Computed values

Task: estimate the B3LYP result for In₂Zn₂S₅ (R3m) (lattice parameters and atomic positions from r2SCAN+rVV10).
Answer: theoretical least direct gap 1.11 eV
Measurements on it find a band gap of 2.65 eV (IIIa, 77 K, direct, E perpendicular to c, reflection).

Q: What does rev-vdW-DF2 give for Ruddlesden-Popper ZrBa₂S₄?
A: The theoretical least direct gap is 0.70 eV.

Task: estimate the HSEsol result for IrSb3 (Im-3).
Answer: theoretical least direct gap 0.82 eV

Task: estimate the vdW-DF-cx result for InCsCl₃ (I4/m).
Answer: theoretical least direct gap 1.91 eV
Experiment gives it an optical gap of 3.0 eV (charge-ordered distorted double perovskite, 300 K, optical absorbance).

Task: estimate the BLYP result for Co4Nb2O9 (P-3c1).
Answer: theoretical least direct gap 0.15 eV

Task: estimate the DFT-r2SCAN result for vacancy-ordered double perovskite rubidium hexabromotellurate(IV) (Fm3̄m).
Answer: theoretical least direct gap 2.40 eV

Task: estimate the DFT-HSE06 result for zinc-blende ZnS.
Answer: theoretical least direct gap 3.28 eV
When it is measured, the band gap is 3.66 eV (β).

Q: What does HSE06 with spin-orbit coupling give for LiH (Fm-3m) (on the r2SCAN structure)?
A: The theoretical least direct gap is 3.97 eV.

Q: What does evGW0 give for cotunnite-type tin(II) chloride (lattice parameters and atomic positions from r2SCAN+rVV10)?
A: The theoretical least direct gap is 5.20 eV.
In the lab, it shows a band gap of 3.9 eV.

Task: estimate the r²SCAN0 result for monoclinic nickel diphosphide (C2/c).
Answer: theoretical least direct gap 2.33 eV
In experiments on NiP2 (C2/c), the optical gap is 0.73 eV (298 K).

Q: What does mBJ give for Rb₂TeI₆ (rubidium hexaiodotellurate(IV)) (Fm3̄m) (lattice parameters and atomic positions from r2SCAN+rVV10)?
A: The theoretical least direct gap is 1.86 eV.

Task: estimate the rev-vdW-DF2 result for γ-silver tungsten oxide (Fd3̄m).
Answer: theoretical least direct gap 1.57 eV
Measurements on it find a band gap of 3.21 eV (powder, diffuse reflectance).